| compound | space group | system | functional | net magnetic moment [μB per atom] | experiment |
|---|---|---|---|---|---|
| Zr2V6PbO18 | P-1, #2 | - | DFT (r2SCAN) | 0.00 | - |
| La5Fe2Co17 | R-3m | - | DFT-PBE | 1.05 | - |
| ZrTaCoSi2 | I-4m2, #119 | biaxially strained by -2% in the (001) plane | DFT-PBEsol | 0.33 | - |
| La2MnCoSi2 | P-4m2 | +1% biaxial strain in the (001) plane | PW91 | 0.13 | - |
| MnFe2PdB2 | Cmm2 | +3% biaxial strain in the (100) plane | DFT-PBEsol | 0.84 | - |
| CrSb2 | Fdd2, #43 | +3% (010) biaxial strain, out-of-plane dimension fixed | DFT (r2SCAN) | 0.00 | unstrained CrSb2 (I4/mcm): saturation moment per atom = 0.4 μB (saturation moment) |
| BaGdAgTe3 | Cmcm | - | PBE+U | 1.17 | - |
| SrCa2CrBi3 | Cmce | - | DFT-PBE | 0.43 | - |